Computed values

Calculations on a (001)-oriented AuCo₈Ge₈Te₇ surface in P1, No. 1 with DFT-r2SCAN yield a surface energy γ of 0.63 J/m^2.
With DFT-HSE06, we obtain for ReZr₁₆Pb₁₅O₄₈ in Cm, No. 8 a theoretical bandgap of 1.84 eV.
With DFT-r2SCAN, we obtain for GaAgTi₄C₂ in P6̄m2, No. 187 a bulk modulus of 140 GPa.
With DFT-r2SCAN, we obtain for the (010) surface of HfZnAl in Cmmm a surface energy γ of 1.87 J/m^2.
Calculations on a (111)-oriented PtS surface in P4₂/m, No. 84 with DFT-r2SCAN yield a surface energy γ of 1.21 J/m^2.
Calculations on a (201̄)-oriented MgBa₄ surface in C2/m, No. 12 with RPBE yield an adsorption energy of atomic nitrogen at the GGA-RPBE level of -1.44 eV.
With HSE06+D3, we obtain for NaGe2N3 in Cmc21 a theoretical minimum direct energy gap of 4.38 eV, a theoretical E_g (with SOC) of 4.28 eV and a ρ_calc of 4.91 g/cc.
With DFT-r2SCAN, we obtain for CoGa14AlO24 in P1 a formation energy per atom of -2.11 eV per atom.
With DFT-r2SCAN, we obtain for a (011̄5)-oriented Fe₂Mn₃ surface in R3̄m, No. 166 a work function Φ of 4.26 eV.
Calculations on Ni₈Zn₇CaO₁₆ in R3̄m, No. 166 with r2SCAN+U yield an atomic volume of 9.7 Å3/atom.
Calculations on Hg5Cd3 in C2/m with r2SCAN+rVV10 yield a ρ_calc of 12.03 g/cc, a decomposition energy (negative if stable) of 23 meV/atom, a cohesive energy (E_coh) of 0.95 eV per atom and an electronic DOS g(E_F) of 0.29 per eV per atom.
Calculations on pyrochlore Zr₂La₂O₇ with r2SCAN+rVV10 yield a bulk modulus of 173 GPa. In the lab, it shows a bulk modulus of 168 GPa (powder, synchrotron XRD in a diamond anvil cell).